We ran PBEsol on CsSc(SeO3)2 [Pnma] and found that its average volume per atom is 17.2 A^3/atom. Experimentally, it has a volume of 17.12 Å³/atom (298 K, diffraction).

We ran r2SCAN+D4 on Pd2HfIn [Fm-3m] and found that its heat of formation is -0.74 eV per atom.

When UN [Fm-3m] is calculated with vdW-DF2, the net magnetization is 0.91 μ_B/atom.

When chalcopyrite silver thioaluminate (at the r²SCAN equilibrium geometry) is calculated with G0W0 from HSE06, the computed smallest direct band-gap energy E_g,dir is 3.72 eV. Measurements on AgAlS2 (I-42d) find a band gap of 3.13 eV (single crystal, room-temperature gap).

When rock-salt BaS [Fm-3m] is calculated with HSE06+D3, the heat of formation is -2.45 eV per atom. Experimentally, it has a formation enthalpy of -440 kJ/mol (NaCl type (B1), 298 K).

We ran PBE0 on orthoferrite samarium ferrite (geometry: r2SCAN+U) (remark: 4f levels left out) and found that its computed smallest direct band-gap energy E_g,dir is 4.39 eV. In the lab, it shows an optical gap of 2.06 eV.

We ran AM05 on Co2FeGa [Fm-3m] and found that its spin magnetic moment μ_S on the cobalt atom is 1.18 Bohr magnetons and its spin magnetic moment μ_S on the iron atom is 2.73 Bohr magnetons.

When scheelite-type europium(II) tungstate is calculated with r²SCAN, the spin magnetic moment μ_S on the europium atom is 6.66 Bohr magnetons and the spin magnetic moment μ_S on the tungsten atom is 0.06 Bohr magnetons.

When garnet-type Co3Al2Si3O12 is calculated with r²SCAN, the spin magnetic moment μ_S on the cobalt atom is 2.63 Bohr magnetons.

When α-hafnium metal is calculated with r2SCAN0, the incompressibility is 117 GPa. When it is measured, the bulk modulus is 116.7 GPa (hcp (alpha), 300 K, high-pressure XRD).

When BaMn2Sb2 [I4/mmm] is calculated with vdW-DF2, the lattice parameter a is 4.486 Å and the lattice constant c is 14.804 Å. Measurements on BaMn2Sb2 (I4/mmm) find a = 4.397, c = 14.33 Å (tetragonal ThCr2Si2-type, single crystal, 300 K, single-crystal XRD).

When LiSrAl3N4 (strontium lithium aluminum nitride) [P-1] is calculated with BLYP, the lattice parameter a is 5.926 Å, the unit-cell parameter b is 7.581 Å, the lattice constant c is 10.049 Å, the interaxial angle alpha is 83.84 °, the unit cell parameter beta is 76.92 ° and the γ is 79.66 °.